Ba-Ag-Zn-Al compound Ba2AgZn2Al [Ibam] | r²SCAN | nearest-neighbour Zn–Al distance: 2.64 angstrom | nearest-neighbour Ag–Zn distance: 2.75 angstrom | nearest-neighbour Ba–Zn distance: 3.34 angstrom
Cs2AsF6Cl [R-3m] | r²SCAN | effective mass of electrons in the (001) plane: 0.90 m_e | electron mass parallel to the c-axis: 2.8 m_e
rubidium silver uranium telluride (RbAgUTe3) [Cmcm] | r2SCAN+rVV10 | me*: 2.40 m_e
GaPOSe3 [P1] | r²SCAN | C44: 26.3 GPa | C55: 31.2 GPa | C66: 14.2 GPa | C14: -3.1 GPa | C15: -11.5 GPa | C16: 0.4 GPa
Ti2SbSe2 [R-3m] | HSE | calculated VBM–CBM gap: 0.0 eV
lanthanum iron copper silicide (La3Fe2Cu2Si4) [Immm] | r²SCAN | nearest-neighbour Cu–Si distance: 2.37 angstrom | nearest-neighbour Fe–Si distance: 2.43 angstrom | nearest-neighbour La–Fe distance: 3.15 angstrom | nearest-neighbour La–Cu distance: 3.16 angstrom
Ni-Pt compound Ni5Pt7 [Pmm2] | r²SCAN | N_3d(EF) of Ni in states/(eV·Ni atom): 0.58 | N_5d(EF) of Pt in states/(eV·Pt atom): 0.50
bixbyite Al2O3 [Ia-3] | r²SCAN | V/N: 9 Å3/atom [observed: Al2O3 (R-3c): volume = 8.47 Å³/atom (diffraction)]
Sc-Mo-Al compound ScMoAl [Imma] | r²SCAN | zz component of the Sc electric-field-gradient tensor in its principal axis system: -1.39 ×10²¹ V/m² | Sc-site field-gradient asymmetry parameter: 0.22 | magnitude of CQ(Sc): 7.42 MHz | position of the highest-frequency peak in the scandium NQR spectrum: 1.58 MHz | zz component of the Mo electric-field-gradient tensor in its principal axis system: 8.80 ×10²¹ V/m² | Mo-site field-gradient asymmetry parameter: 0.26
Hf-Rh-Au-Zn compound HfRhAuZn [I-4m2] | r²SCAN | formation enthalpy: -0.6 eV/atom
rubidium cerium chromium sulfide (Rb3Ce2CrS6) [C2/m] | r2SCAN+rVV10 | E above hull: 76 meV per atom | cohesive energy of the solid: 4.54 eV/atom | mass per unit volume: 4.02 g cm⁻³
Cd2GeSiAs4 [I-4] | r2SCAN+rVV10 | C16: 0.4 GPa
Ba2Mn2Bi2O [P63/mmc] | r2SCAN+rVV10 | effective mass of electrons in the (001) plane: 0.37 m_e | electron mass parallel to the c-axis: 1.1 m_e
Rh-Au-In compound Rh4AuIn5 [P4/mmm] | r²SCAN | number of 4d electrons per rhodium atom in filled states: 8.5 | centre of gravity of the occupied Rh 4d states with respect to the Fermi energy: -2.51 eV | number of 5d electrons per gold atom in filled states: 9.6 | centre of gravity of the occupied Au 5d states with respect to the Fermi energy: -5.12 eV | number of 5s electrons per indium atom in filled states: 1.0 | centre of gravity of the occupied In 5s states with respect to the Fermi energy: -6.98 eV
barium tin arsenide (BaSnAs2) [I4/mcm] | r2SCAN+rVV10 | formation enthalpy: -0.8 eV/atom
lanthanum silver gallium germanide (La3AgGa3Ge2) [P-62m] | r²SCAN | formation enthalpy: -0.7 eV/atom
lanthanum gold zinc germanide (La2Au4Zn3Ge) [P-4m2] | r²SCAN | abs. cross section per particle volume (small sphere in water, 400–700 nm): 23 μm²/μm³ | abs. cross section per particle volume (small sphere in water, 700–1350 nm): 4.9 μm²/μm³
Cr-Ir-Pt compound CrIr2Pt [P4/mmm] | r²SCAN | magnetic moment per atom: 0.5 μB/atom
BaCu2Al2 [I4/mmm] | r²SCAN | mean Bader charge on barium atoms: 1.23 e | mean Bader charge on copper atoms: -1.75 e | mean Bader charge on aluminum atoms: 1.14 e
Sr-Mg-Au compound SrMg4Au5 [P4/mmm] | r²SCAN | interband part of Im ε(ω) at a photon energy of 3 eV: 3.7 | interband part of Im ε(ω) at a photon energy of 5 eV: 3.3
Rb2CdThS4 [P2/m] | r2SCAN+rVV10 | number of 4p electrons per rubidium atom in filled states: 6.0 | mean energy of the filled rubidium 4p states measured from the valence band edge: -10.36 eV | number of 4d electrons per cadmium atom in filled states: 10 | mean energy of the filled cadmium 4d states measured from the valence band edge: -7.39 eV | number of 6d electrons per thorium atom in filled states: 2.2 | number of 5f electrons per thorium atom in filled states: 0.7
Y-Zr-Zn compound YZr4Zn5 [P4/mmm] | r²SCAN | number of 4d electrons per yttrium atom in filled states: 2.6 | centre of gravity of the occupied Y 4d states with respect to the Fermi energy: -1.74 eV | number of 4d electrons per zirconium atom in filled states: 3.5 | centre of gravity of the occupied Zr 4d states with respect to the Fermi energy: -1.67 eV | number of 3d electrons per zinc atom in filled states: 9.9 | centre of gravity of the occupied Zn 3d states with respect to the Fermi energy: -7.24 eV
lead indium vanadium chloride (PbInVCl6) [P312] | r2SCAN+U+rVV10 shifted to the HSE06 gap | ordinary-ray index of refraction at a wavelength of 589 nm: 2.08 | RI at 589 nm (along c): 2.07
Nb-Co-In compound Nb2Co2In [P4/mbm] | r²SCAN | distance between nearest cobalt atoms: 2.56 angstrom | nearest-neighbour Nb–Co distance: 2.57 angstrom | nearest-neighbour Co–In distance: 2.77 angstrom
Y-Mg-Zn compound YMg4Zn [Pmma] | r²SCAN | number of electrons outside the atoms per formula unit: 0.33
cesium plutonium oxide (Cs2Pu2O7) [C2/m] | r²SCAN | me* (DOS): 9.8 m_e | effective density of states for electrons at T = 300 K: 7.7e+20 cm^-3 | energy of the next same-spin conduction band above the lowest conduction band: 0.17 eV | energy separation to the opposite-spin conduction band minimum: 0.60 eV | hole effective mass: 2.4 m_e | mdh*: 2.3 m_e
NaSi3BO8 [P-1] | r²SCAN | average Bader volume of Na: 8.8 Å3 | average Bader volume of Si: 2.7 Å3 | average Bader volume of B: 1.1 Å3 | average Bader volume of O: 16.1 Å3
strontium tin nitride (Sr3SnN) [P-1] | r2SCAN+rVV10 | V/N: 30 Å3/atom
cesium rubidium ruthenium fluoride (CsRbRuF6) [P312] | r2SCAN shifted to the HSE06 gap | calculated onset–gap separation (E_onset − E_gap): 3.56 eV | direct absorption onset at α = 10 μm⁻¹: 6.41 eV | α_direct at λ = 589 nm: 0.00 per μm | ideal solar conversion efficiency of a 0.5 micron thick PV cell without phonon-assisted absorption: 1.1 %
lanthanum copper germanide (La2CuGe2) [C2/m] | r²SCAN | formation enthalpy: -0.8 eV/atom
alpha-HC(NH2)2SnI3 [Amm2] | r²SCAN | zz component of the Sn electric-field-gradient tensor in its principal axis system: 3.63 ×10²¹ V/m² | Sn-site field-gradient asymmetry parameter: 0.35 | zz component of the C electric-field-gradient tensor in its principal axis system: 4.03 ×10²¹ V/m² | C-site field-gradient asymmetry parameter: 0.62 | zz component of the N electric-field-gradient tensor in its principal axis system: -6.58 ×10²¹ V/m² | N-site field-gradient asymmetry parameter: 0.22
GeOSe [P2_1/c] | r2SCAN+rVV10 | me*: 0.34 m_e